At the HSE06 level, the (110) facet of AlZnY2 (No. 225) (slab thickness = 10.0 Å) shows a density of states within about 0.2 eV of the Fermi level of 0.683 states/eV per atom.

According to PBEsol, W substituting for vanadium in zircon-type lanthanum vanadate (W doping level: 25%) has a calculated widest gap near the Fermi level of 2.969 eV and a calculated gap between filled and empty levels of 0.000 eV. When undoped LaVO4 (monoclinic monazite, P21/c) is measured, the band gap is 3.5 eV (powder).

According to PBEsol, a neutral Ge-site vacancy in Sr3Li4Ge2N6 (No. 12) (calculated in a cell of 45 atoms) (remark: doubtful: the moment doesn't fit the electron count, so bands are partly filled on this k-mesh) has a net spin moment of the cell of 3.818 μB and a largest spin moment on one atom of 0.773 μB.

At the PBEsol level, AuPtTi (No. 107) shows a calculated band gap of 0.00 eV.

According to r2SCAN+SOC, MoW (No. 129) has a calculated band gap of 0.00 eV.

At the HISS level, Ta substituting for Mo (next to 6 S) in ReMo3S6Se2 (No. 44) (1 out of 6) shows a density of states within about 0.4 eV of the Fermi level of 0.104 states/eV per atom.

According to PBEsol, a neutral Al-site vacancy (next to 6 Al, 4 Ni and 4 Pt) in Al6CuNi3Pt2 (No. 38) (calculated in a cell of 24 atoms) has a density of states within about 0.4 eV of the Fermi level of 0.377 states/eV per atom.

According to rev-vdW-DF2, neutral H at an interstitial site in Hg5CdTe6 (No. 1) (24-site supercell, all Δμ = 0 relative to the elemental phases) (remark: doubtful: it includes the strain energy of another functional's geometry) has a defect formation energy of 1.45 eV.

At the SevenNet-0 (machine-learned potential) level, Sn2Al2GaRhSc3 (No. 38) shows a volume of 19.8 Å³/atom.

According to SOGGA, the (100) facet of ZnBeGe2As4 (No. 82) (slab thickness = 13.8 Å) has an electron affinity of 4.25 eV.

At the HISS level, GaIn2Al2Pt (No. 115) shows a volume of 20.2 Å³/atom.

At the r2SCAN level, the (11-20) facet of BiTlNaRb (No. 160) (slab thickness = 7.9 Å) shows a calculated band gap of 0.56 eV.

According to HISS+SOC, a film with its surfaces parallel to the (100) planes of TiSrN2 (around 10 angstroms thick, outermost titanium swapped out for zirconium) has a calculated smallest direct gap of 2.448 eV.

According to HSE06, a neutral Sc-site vacancy (11-fold site) in PtIr2Sc4 (No. 166) (calculated in a cell of 28 atoms) has a density of states within about 0.4 eV of the Fermi level of 0.465 states/eV per atom.

According to r2SCAN, the (11-20) facet of Ga2Cu3NiHf2 (No. 156) (slab thickness = 4.1 Å) has a calculated band gap of 0.00 eV.

At the r2SCAN level, the (100) surface of MgHg4STe4 (I-4m2) (6.8 Å film) shows an electron affinity of 4.35 eV.